Computed values

## NbW₃S₈ in P6̄m2, (0001) biaxial strain, ε = -2%
LDA results
density of states within about 0.4 eV of the Fermi level: 0.188 states/eV per atom
energy relative to the unstrained cell: 13.82 meV/atom
mean in-plane stress, positive in tension: -6.663 GPa

## Hf2ZrTiN4 in Cm, +1.5% biaxial strain in the (001) plane
PET-MAD-S 1.6 (machine-learned potential) results
energy relative to the unstrained cell: 7.131 meV/atom
mean in-plane stress, positive in tension: 6.516 GPa

## MgGeN2 in R3m, +2% biaxial strain in the (0001) plane, other dimensions held
PBE results
remark: without LO-TO splitting
highest zone-center phonon: 773 cm⁻¹

## TiN in Fm3̄m, in the ZrN lattice
PBE results
mean distance to the nearest neighbour: 2.297 Å
mean distance from the Ti site to its 6 nearest neighbours: 2.297 Å

## Cu₂PbPAs in P4mm
PBEsol results
formation energy: 0.08 eV per atom

## CdHfO3 in Cm
PBEsol results
calculated smallest direct gap: 2.103 eV

## Zr₄Nb₂C₃N₃ in P3̄m1, P3̄m1 ordering, 33% unlike pairs
revPBE results
density of states within about 0.4 eV of the Fermi level: 0.297 states/eV per atom

## CaMnS₂ in R3m
PBEsol results
remark: not the ground state
magnetic moment: 1.25 μB per atom

## K₂HgO₂ in I4/mmm, -1% uniaxial strain parallel to [110]
PBEsol results
lattice constant a: 3.875 Å
lattice constant c: 13.97 Å
density: 4.920 g/cm³
mean distance to the nearest neighbour: 2.242 Å
shortest distance from O to its first shell of neighbours: 1.981 Å
longest distance from O to its first shell of neighbours: 1.981 Å
measured: unstrained K2HgO2 (I4/mmm): a = 3.92, c = 13.974 Å (diffraction)

## ordered In₀.₅Al₀.₅P₀.₅As₀.₅ in P3m1, (0001) biaxial strain, ε = -1%
GFN1-xTB (tight binding) results
volume: 23.4 Å³ per atom

## Al₄HfZrC₅ in R3m, under biaxial strain of -3% in the (0001) plane, other dimensions fixed
r²SCAN results
mean distance to the nearest neighbour: 2.040 Å
shortest distance from C to its first shell of neighbours: 1.894 Å
longest distance from C to its first shell of neighbours: 2.337 Å

## Pb₃HgVP₄ in P4̄3m, pressurized to 4 GPa
PBEsol results
volume: 25.0 Å³ per atom

## CuPt-ordered In₀.₅Ga₀.₅Sb in R3m, (0001) biaxial strain, ε = +2%
PBEsol results
volume: 32.5 Å³ per atom

## V₄CN₃ in Cmmm, in the Nb₄CN₃ lattice
LDA results
magnetic moment: 0.00 μB per atom

## BaAl₂HfO₆ in Imm2
PBEsol results
hole mass (harmonic mean over directions): 1.103 m_e

## La₂Ag₃Cu₃Al₄ in Amm2
LAK results
remark: doubtful: it includes the strain energy of another functional's geometry
formation energy: -0.29 eV per atom

## La₂Lu₂N₃F₃ in Pm
r²SCAN results
mean distance from the Lu site to its first shell of neighbours: 2.405 Å

## MgGeO₂ in Cmc2₁
MACE-MPA-0 (machine-learned potential) results
remark: doubtful: it includes the strain energy of another functional's geometry
formation energy: -1.76 eV per atom

## GeZn₆O₇ in C2/m
MACE-MPA-0 (machine-learned potential) results
bulk modulus: 147 GPa

## GaAl₂Sb₃ in I4̄m2, +1% uniaxial strain parallel to [001]
PBE results
hole mass (harmonic mean over directions): 0.126 m_e
energy relative to the unstrained cell: 0.533 meV/atom
uniaxial stress, positive in tension: 0.564 GPa

## ordered In₀.₂₅Ga₀.₃₇₅Al₀.₃₇₅N in Pm
PET-OMAD-S (machine-learned potential) results
bulk modulus: 171 GPa

## SnMgO₂ in P4mm
LDA results
calculated smallest direct gap: 1.737 eV

## SiGe3O8 in C2
PBEsol results
volume: 14.7 Å³ per atom

## perovskite-type CdVO₃
PBEsol results
volume: 10.5 Å³ per atom